We ran PBEsol on the (100) face of Ti2Ga5 (P4/mbm) (d_slab = 4.5 Å) and found that its surface energy σ is 1.74 J m⁻². When WFe4Zn (F-43m) is calculated with AM05, the electronic DOS in a window of about ±0.4 eV centered on the Fermi energy is 0.904 states/eV per atom, the spin polarization around the Fermi energy is -7.04 % and the largest atomic spin magnetic moment is 1.770 Bohr magnetons. We ran r²SCAN+D3(BJ)-ATM on the (100) face of Cd2OSe (Cmc21) (d_slab = 5.6 Å) and found that its calculated minimum vertical band gap is 1.242 eV. We ran GAM on LaCuIn3 (I4mm) (remark: doubtful: it includes the strain energy of another functional's geometry) and found that its enthalpy of formation is -0.16 eV/atom. When Be2SbN3 (Cmc21) is calculated with PBEsol+D3(BJ), the atomic volume is 9.4 Å^3/atom. When the (110) surface of Pt5Ag (P4/mmm) (7.8 Å film) is calculated with r2SCAN, the average nearest-neighbor distance is 2.722 Å, the slab thickness between the outermost nuclei is 6.175 Å and the shortest interatomic distance is 2.667 Å. When Ni2Al (Pnma) is calculated with EAM (force field) (remark: doubtful: it relaxed to a cell whose proportions differ from the given one's by over 8%), the atomic volume is 12.6 Å^3/atom. We ran HSE03 on the (001) face of CoPd2 (C2/m) (d_slab = 5.9 Å) and found that its electronic DOS in a window of about ±0.2 eV centered on the Fermi energy is 0.280 states/eV per atom, its spin polarization around the Fermi energy is -24.55 % and its largest atomic spin magnetic moment is 2.444 Bohr magnetons. We ran HSE06 on a (100) thin film of cobalt distannide (t ≈ 13 Å, outermost Sn atoms replaced with Ge) and found that its calculated bandgap energy is 0.00 eV. We ran r2SCAN on a neutral vacancy on the Pd sublattice (site 4 of 4) in Pd13Tl9 (P-3m1) (44-atom simulation cell, Tl-rich chemical potentials) and found that its formation energy E_f is 0.00 eV. We ran LDA on a neutral Zr vacancy in HfZrO4 (I41/a) (24-atom cell) and found that its cell spin magnetic moment is 4 Bohr magnetons and its largest atomic spin magnetic moment is 0.667 Bohr magnetons. When a 2D sheet of ZrPt4S5Se5 (Cm) (1 ML) is calculated with HSE06+D3(BJ) (remark: doubtful), the ionisation energy is 6.22 eV. When D019 Mn3Ge is calculated with LDA, the electronic DOS in a window of about ±0.4 eV centered on the Fermi energy is 1.465 states/eV per atom, the spin polarization around the Fermi energy is -7.52 % and the largest atomic spin magnetic moment is 2.193 Bohr magnetons. Experiment gives it an ordered moment of 2.2 μB (hexagonal, breathing kagome, for Mn, 10 K, polarized neutron diffraction). We ran vdW-DF-cx on the (10-10) face of Ti3Ir2NiGa3 (P-62m) (d_slab = 12.3 Å) and found that its calculated bandgap energy is 0.00 eV. We ran BEEF-vdW on the (110) face of Heusler ScNi2Ga (d_slab = 6.3 Å) (remark: doubtful: it includes the strain energy of another functional's geometry) and found that its surface energy σ is 1.40 J m⁻². We ran r2SCAN on ScCu3Ag2 (R3m) and found that its enthalpy of formation is -0.13 eV/atom. We ran HSEsol on the (001) face of NbNiGe (I4/mmm) (d_slab = 12.9 Å) (remark: doubtful: it includes the strain energy of another functional's geometry) and found that its surface energy σ is 2.25 J m⁻². We ran rev-vdW-DF2 on a neutral Nb vacancy (site 4 of 4) in Nb4MoS10 (R3m) (45-atom cell, from the pure elements) (remark: doubtful: it includes the strain energy of another functional's geometry) and found that its formation energy E_f is 5.63 eV. When the (100) face of Ti3CN2 (P4/nmm) (d_slab = 4.5 Å) is calculated with r2SCAN, the average nearest-neighbor distance is 2.067 Å, the slab thickness between the outermost nuclei is 3.118 Å and the shortest interatomic distance is 2.007 Å. We ran SCAN+rVV10 on a neutral vacancy on the Ir sublattice (site 1 of 2) in CrIr2Rh (I-4m2) (supercell of 32 atoms) and found that its electronic DOS in a window of about ±0.4 eV centered on the Fermi energy is 0.931 states/eV per atom, its spin polarization around the Fermi energy is 15.29 % and its largest atomic spin magnetic moment is 2.679 Bohr magnetons. We ran PBEsol on the (110) surface of Ca2Hf3O8 (C2/m) (16.4 Å film) and found that its electron affinity (EA) is 2.20 eV. We ran r2SCAN on a Sb atom occupying a Te lattice site in Cd5S3Te2 (Cm) (substitution level 1/6) and found that its a-axis lattice constant is 7.510 Å, its length of lattice vector b is 21.89 Å, its unit cell dimension c is 4.253 Å, its mean distance between the dopant and its 4 nearest neighbours is 2.772 Å and its relative change in mean atomic volume is -0.333 %. We ran r2SCAN on the (11-20) face of RbLaS2 (R-3m) (d_slab = 8.5 Å) and found that its electron affinity (EA) is 1.56 eV. We ran BEEF-vdW on the (10-10) face of MoNi3 (P63/mmc) (d_slab = 8.7 Å) and found that its E_vac − E_F is 4.77 eV. When the (10-10) face of ScGaN2 (R-3m) (d_slab = 5.4 Å) is calculated with rVV10, the calculated bandgap energy is 0.85 eV. When K2SrZn2SeS3 (Cm) is calculated with r2SCAN, the electron band mass is 0.29 m₀. When the (11-20) face of NiCu3 (P-6m2) (d_slab = 7.5 Å) is calculated with LDA, the calculated bandgap energy is 0.00 eV. When bulk Cu0.75Ni0.25 (alloy, Fm-3m) is measured, the band gap is 0 eV (metallic, no gap). We ran optB88-vdW on the (100) face of trilithium niobate (I4/mmm) (d_slab = 10.2 Å) (remark: doubtful: it includes the strain energy of another functional's geometry) and found that its surface energy σ is 0.78 J m⁻². When the (001) face of PdPtAs4 (P21/c) (d_slab = 6.0 Å) is calculated with r2SCAN, the calculated bandgap energy is 0.29 eV. When a neutral As-on-S antisite (site 2 of 2) in Y8As3PS4 (R-3m) (32-atom cell, from the pure elements) is calculated with HSE06 (remark: doubtful: it includes the strain energy of another functional's geometry), the formation energy E_f is 0.70 eV. When the (010) surface of Cd2ZnSeTe2 (Cmc21) (11.4 Å film) is calculated with r2SCAN, the calculated bandgap energy is 1.75 eV. We ran LDA on a neutral vacancy on the Be sublattice (site 3 of 3) in Be3Nb (R-3m) (supercell of 48 atoms) and found that its electronic DOS in a window of about ±0.4 eV centered on the Fermi energy is 0.387 states/eV per atom.